r2SCAN gives Ir3Pa [Pm-3m, cubic] (+2.4% biaxial strain in the (001) plane) a volume of 17.2 Å³ per atom. As measured, unstrained Ir3Pa (Pm-3m) has a volume of 16.57 Å³/atom (diffraction).

GFN1-xTB (tight binding) gives Ti3SnS8 [P-4, tetragonal] (remark: doubtful: it relaxed to a cell whose proportions differ from the given one's by over 8%) an elastic Debye temperature of 165.3 K.

r2SCAN predicts that Nb2O5 [Cmmm, orthorhombic] (-2.4% uniaxial strain along [100]) (remark: doubtful: it includes the strain energy of another functional's geometry) has an energy relative to the unstrained cell of 3.345 meV/atom.

PET-OMat-S (machine-learned potential) gives NiPtSi2 [Pmn2_1, orthorhombic] (-1.6% biaxial strain in the (001) plane) an energy relative to the unstrained cell of 5.747 meV/atom and a mean in-plane stress, positive in tension of -4.203 GPa.

PET-OMAD-S (machine-learned potential) gives Zn3MgO4 [P3m1, trigonal] a volume of 11.8 Å³ per atom.

optB88-vdW predicts that TaP [Fm-3m, cubic] (remark: without LO-TO splitting) has a highest zone-center phonon of 251 cm⁻¹. Measurements on TaP (I41md) find a highest zone-centre phonon of 411 cm⁻¹ (single crystal, Raman at room temperature).

WC predicts that L12-ordered CuAu3 (remark: doubtful) has a density of states within about 0.2 eV of the Fermi level of 0.248 states/eV per atom.

PET-OMat-S (machine-learned potential) gives Ge4SeS3 [Pm-3m] a formation energy of -0.19 eV per atom.

PBEsol gives Co2Mn2N [Cmmm, orthorhombic] (+1.5% shear strain between [010] and [100]) (remark: doubtful: the cell may not be fully relaxed) a density of states within about 0.2 eV of the Fermi level of 0.724 states/eV per atom, a spin polarisation near the Fermi level of 38.85 %, an energy relative to the unstrained cell of 0.667 meV/atom and a shear stress of 1.464 GPa.

r2SCAN gives Co7Mo3Ti3 [R3m, rhombohedral] (+0.75% biaxial strain in the (11-20) plane) a volume of 12.6 Å³ per atom.

rVV10 gives SnMgO2 [P4mm] a volume of 18.0 Å³ per atom.

SevenNet-l3i5 (machine-learned potential) predicts that ZnMnOS [P3m1, trigonal] has a lowest optical phonon at the zone centre (negative if imaginary) of 77.92 cm⁻¹.

r2SCAN predicts that AlLu2As3 [P-6m2, hexagonal] (remark: doubtful: it includes the strain energy of another functional's geometry) has a formation energy of -1.06 eV per atom.

optB88-vdW gives TaLuO4 [P-4m2, tetragonal] (at 6 GPa) a calculated band gap of 2.12 eV.

PBEsol predicts that Cs2AgSbI6 [P4/mmm] (+3.6% biaxial strain in the (100) plane, other dimensions held) has a mean distance to the nearest neighbour of 3.177 Å, a shortest distance from I to its first shell of neighbours of 2.950 Å and a longest distance from I to its first shell of neighbours of 3.240 Å.

PBEsol predicts that Nb2Se5 [Pmm2, orthorhombic] has a density of 5.396 g/cm³, a mean distance to the nearest neighbour of 2.455 Å, a lattice constant a of 4.862 Å, a lattice constant b of 9.288 Å, a lattice constant c of 7.915 Å and a mean distance from the Se site to its first shell of neighbours of 2.513 Å.

PBE gives Hf3TaNb2C6 [P-3m1] (-2.4% biaxial strain in the (11-20) plane) a lattice constant a of 3.174 Å, a lattice constant c of 15.46 Å, a density of 11.78 g/cm³, a mean distance to the nearest neighbour of 2.211 Å, a shortest distance from C to its first shell of neighbours of 2.196 Å and a longest distance from C to its first shell of neighbours of 2.303 Å.

PBEsol predicts that Al2Cu5Ag [Amm2, orthorhombic] has a formation energy of -0.16 eV per atom.

LDA gives GaBAs2 [R3m, rhombohedral] (at 12 GPa) a volume of 16.1 Å³ per atom.

PBEsol gives NbTaO5 [Pm, monoclinic] (+1.2% biaxial strain in the (001) plane) a lowest optical phonon at the zone centre (negative if imaginary) of -260.7 cm⁻¹.

PBE+U predicts that Na2MgVF8 [I-4] has a volume of 12.6 Å³ per atom.

PBEsol gives half-Heusler BiNiLu (-1.5% biaxial strain in the (001) plane, other dimensions held) a mean distance to the nearest neighbour of 2.703 Å, a shortest distance from Lu to its first shell of neighbours of 2.703 Å and a longest distance from Lu to its first shell of neighbours of 2.703 Å.

PBE gives CuPt-ordered GaInP2 [R3m, rhombohedral] a volume of 23.6 Å³ per atom.

HSE06@PBE gives HfSnO4 [Cmmm] (-1% uniaxial strain along [010]) a calculated band gap of 3.93 eV.